MoBi14YAs8S12 [Cm] was studied in r2SCAN+rVV10, where its volume per atom equals 26.0 Å^3/atom.

Within r2SCAN+rVV10, La4SbO4Cl2 [I4/mmm] is found to have a volume per atom of 20.9 Å^3/atom.

Within r2SCAN+rVV10, Rh3Te8 [R-3] is found to have a volume per atom of 24.5 Å^3/atom.

Y2GaRhW2O12 [P21] was studied in r²SCAN, where its volume per atom equals 11.6 Å^3/atom.

Within r²SCAN, Ca2Sn [Pnma] is found to have a volume per atom of 31.9 Å^3/atom.

Within r²SCAN, FeCo4Al [C2/m] is found to have a volume per atom of 11.4 Å^3/atom.

Within r2SCAN+rVV10, Ca4As2O [Pnma] is found to have a volume per atom of 27.8 Å^3/atom.

Measurements on Na3BO3 (P21/c) find a volume of 12.18 Å³/atom (diffraction). Within r²SCAN, sodium orthoborate [P6_3/m] is found to have a volume per atom of 12.1 Å^3/atom.

Within r²SCAN, iridium gallium silicide (Ir13Ga12Si16) [Pm-3m] is found to have a volume per atom of 15.1 Å^3/atom.

Within r²SCAN, Pa2Th3Y2Ge2Si11 [Pm] is found to have a volume per atom of 20.3 Å^3/atom.

Within HSE06, calcium aluminum oxide (Ca3Al4O9) [Cmm2] is found to have a volume per atom of 12.6 Å^3/atom.

Within r²SCAN, the Ni-In-Sn compound NiInSn2 [Cmce] is found to have a volume per atom of 20.9 Å^3/atom.

Within r²SCAN, lead hafnium oxide (PbHf6O13) [P-1] is found to have a volume per atom of 12.4 Å^3/atom.

zirconium carbide (Zr10C9) [C2/c] was studied in r²SCAN, where its volume per atom equals 13.8 Å^3/atom.

Within r2SCAN+U, Fe9O14 [P21/c] is found to have a volume per atom of 10.1 Å^3/atom.

Ag3Zn8GaAl4Te16 [P-4m2] was studied in HSEsol, where its volume per atom equals 29.6 Å^3/atom.

Within r²SCAN, TiSi2O6 [C2/m] is found to have a volume per atom of 12.1 Å^3/atom.

Within r²SCAN, yttrium iridium silicide (Y2Ir12Si7) [P-6] is found to have a volume per atom of 14.9 Å^3/atom.

Zr2N2Te [I4/mmm] was studied in HSE06, where its volume per atom equals 17.3 Å^3/atom.

Within r²SCAN, scandium cobalt antimonide (Sc4Co7Sb4) [P-43m] is found to have a volume per atom of 15.5 Å^3/atom.

When Mn5O8 (C2/m) is measured, the volume is 10.42 Å³/atom (diffraction). Mn5O8 [Pmn21] was studied in r2SCAN+U, where its volume per atom equals 10.6 Å^3/atom.

Within HSE06, barium calcium titanium oxide (BaCaTi2O6) [C2/c] is found to have a volume per atom of 15.6 Å^3/atom.

zirconium nickel arsenide (Zr7Ni4As8) [Pm] was studied in r2SCAN-L, where its volume per atom equals 18.3 Å^3/atom.

Zr13Hg6N8 [R-3m] was studied in r²SCAN, where its volume per atom equals 16.2 Å^3/atom.

Fe2CrO4 [Imma] was studied in r2SCAN+U, where its volume per atom equals 10.8 Å^3/atom.

In experiments on GaCl3 (C2/m), the volume is 29.31 Å³/atom (diffraction). GaCl3 [P21/c] was studied in optB86b-vdW, where its volume per atom equals 27.0 Å^3/atom.

PdGe4O4 [F-43m] was studied in r2SCAN+rVV10, where its volume per atom equals 23.7 Å^3/atom.

Within r²SCAN, GaZn23Ni34NaGe5 [Cmmm] is found to have a volume per atom of 11.7 Å^3/atom.

Experimentally, CdAl2S4 (I-4) has a volume of 22.82 Å³/atom (diffraction). cadmium thioaluminate [Pnma] was studied in HSE06+D3, where its volume per atom equals 21.5 Å^3/atom.

Li2SiTe3 [Cmc21] was studied in HSE06, where its volume per atom equals 29.8 Å^3/atom.

NaNb6O11B2 [P-3m1] was studied in r²SCAN, where its volume per atom equals 12.2 Å^3/atom.

the Ti-Ir compound TiIr7 [Fm-3m] was studied in r²SCAN, where its volume per atom equals 14.2 Å^3/atom.